First-principles data

At the PBE0 level, Li2CoCl4 in Cmmm shows a magnetic moment per atom of 0.4 μ_B/atom. In the lab, it shows a saturation moment per atom of 0.34 μB (powder, in a saturating field, 2.5 K, SQUID magnetisation at 70 kOe).
According to PET-OMAD-S (machine-learned potential), GaAl2N3 in Cm (-1.5% biaxial strain in the (010) plane) has a volume per atom of 11 Å³ per atom.
According to PBE, K2AgAlCl6 in Fm-3m (+1.6% biaxial strain in the (001) plane) has an electron effective mass of 0.32 m_0.
At the rSCAN level, cubic SrTiO3 (under uniaxial strain of +1.5% in the [111] direction) shows an electron effective mass of 0.62 m_0. When SrTiO3 (Pm-3m) is measured, the electron mass is 1.5 mₑ (a cyclotron mass, at a low temperature, by quantum oscillations, on electron-doped single crystals).
According to GFN1-xTB (tight binding), rhombohedral Ag3 Br2 Cl2 Li1 in R-3m, no. 166 (1 GPa) has a volume per atom of 21 Å³ per atom.
At the HSEsol level, trigonal Al1 N2 Sc1 in P3m1, no. 156 shows a calculated band gap E_g of 4.3 eV.
At the PBEsol level, hexagonal Al3 C5 Zr3 in P63/mmc, no. 194 (-3.6% equibiaxial strain in (11-20), other strain components zero) shows a mean nearest-neighbour distance of 2.077 Å, a min. C–1NN distance of 1.890 Å and a maximum distance from C to its first-shell neighbors of 2.321 Å.
At the LDA level, CaPbZr2O6 in Pmm2 shows a formation energy of -3.1 eV atom⁻¹.
At the PBEsol level, monoclinic As3 Ga5 In1 P3 in Cm, no. 8 (-1.5% equibiaxial strain in (001)) shows an a of 14.51 Å, a cell parameter along the b axis of 3.905 Å, a c-axis length of 9.581 Å, a calculated density of 4.964 g/cc, a mean nearest-neighbour distance of 2.387 Å and a min. P–1NN distance of 2.332 Å.
At the PBEsol level, rock-salt ZrC in Fm-3m, no. 225 shows a volume per atom of 13 Å³ per atom. When it is measured, the volume is 12.98 Å³/atom (298 K, diffraction).
At the PET-OMAD-S (machine-learned potential) level, rhombohedral C3 Ti4 in R-3m, no. 166 (+1.5% equibiaxial strain in (10-10)) shows an energy difference ΔE with respect to the unstrained lattice of 3.117 meV/atom and an average in-plane stress (tensile positive) of 2.601 GPa.
At the rev-vdW-DF2 level, monoclinic Ge3 S4 Sn1 in Pm, no. 6 (lattice fixed to that of SnGe3Se4) shows a calculated E_g (direct) of 1.321 eV. Experiment gives Ge0.75Sn0.25S (Pnma) a smallest direct gap of 1.43 eV (nanostructure, diffuse reflectance).
At the PBE+U level, monoclinic Ba1 Cr1 Fe1 O4 in Cm, no. 8 shows a formation energy of -2.2 eV atom⁻¹.
According to SCC-DFTB (tight binding), Si-XII (2.5 GPa) has a calculated band gap E_g of 0.8 eV. In experiments on Si (phase not stated) at ambient pressure, the band gap is 1.12 eV (indirect, intrinsic).
At the PBEsol level, Sn4C3Ge in Amm2 shows a formation energy of 0.8 eV atom⁻¹.
According to SevenNet-l3i5+D3(BJ) (machine-learned potential), trigonal Al4 As3 Bi1 in P3m1, no. 156 has a lowest q = 0 optical phonon frequency ν_opt (minus sign if imaginary) of 33.91 1/cm.
According to HSE06@PBE, cubic Al1 N1 in F-43m, no. 216 (-0.8% equibiaxial strain in (110)) has a calculated E_g (direct) of 5.423 eV. Measurements on Al1 N1 (F-43m) find a smallest direct gap of 5.93 eV (film, spectroscopic ellipsometry).
According to PBEsol, trigonal Cu2 S1 Se1 in P3m1, no. 156 (20 GPa) has an electronic density of states near the Fermi level (within about 0.4 eV) of 0.288 states/eV per atom.
At the r2SCAN level, rhombohedral Al1 As1 in R-3m, no. 166 (lattice fixed to that of AlSb) shows a calculated band gap E_g of 0.0 eV. Experiment gives unstrained Al1 As1 (F-43m) a band gap of 2.16 eV (298 K).
At the PBE level, beta-NaFeO2-type ZnGeN2 (+2.4% equibiaxial strain in (010)) shows an electron effective mass of 0.15 m_0.
According to rev-vdW-DF2, orthorhombic As1 B3 Sb2 in Imm2, no. 44 has an electron effective mass of 0.30 m_0.
According to PBE, rock-salt AgCl in Fm-3m (+2.25% shear strain between [110] and [001]) has a mean nearest-neighbour distance of 2.805 Å, a min. Cl–1NN distance of 2.805 Å and a maximum distance from Cl to its first-shell neighbors of 2.805 Å.
At the WC level, MgCu2Zn2O5 in R3m (remark: doubtful: it includes the strain energy of another functional's geometry) shows a formation energy of -1.2 eV atom⁻¹.
At the r2SCAN level, Ag3In in P-3m1 (remark: doubtful) shows an electronic density of states near the Fermi level (within about 0.2 eV) of 0.253 states/eV per atom and an average Fermi velocity of 12.35 10⁵ m/s.
At the PBEsol level, tetragonal Ba1 Ca1 O6 Sn2 in P4/mmm, no. 123 shows a formation energy of -2.3 eV atom⁻¹.
At the SCAN level, tetragonal Au1 Fe1 Ga2 in P4/mmm, no. 123 shows an electronic density of states near the Fermi level (within about 0.2 eV) of 0.372 states/eV per atom and an average Fermi velocity of 4.763 10⁵ m/s.
At the LDA level, wurtzite SiC (remark: without LO-TO splitting) shows a highest Γ-point phonon frequency of 847 1/cm. When SiC (3-layer polytype, F-43m) is measured, the highest zone-centre phonon is 795 cm⁻¹ (Raman).
According to PBEsol, trigonal Ca2 F6 Sr1 in P-3m1, no. 164 has an incompressibility of 81 GPa.
According to PBE, cubic Ba2 Nb1 O6 Sc1 in Fm-3m, no. 225 (lattice fixed to that of Ba2YNbO6) (remark: without LO-TO splitting) has a highest Γ-point phonon frequency of 686 1/cm.
At the WC level, CsCl-type YAu shows an electronic density of states near the Fermi level (within about 0.2 eV) of 0.606 states/eV per atom and an average Fermi velocity of 6.040 10⁵ m/s.
At the PBEsol level, rutile NbO2 (8 GPa) shows a volume per atom of 11 Å³ per atom. When NbO2 (I41/a) at ambient pressure is measured, the volume is 11.69 Å³/atom (diffraction).
At the PBEsol level, trigonal Ba1 C1 O1 Si1 in P3m1, no. 156 (remark: doubtful) shows an average Fermi velocity of 2.205 10⁵ m/s.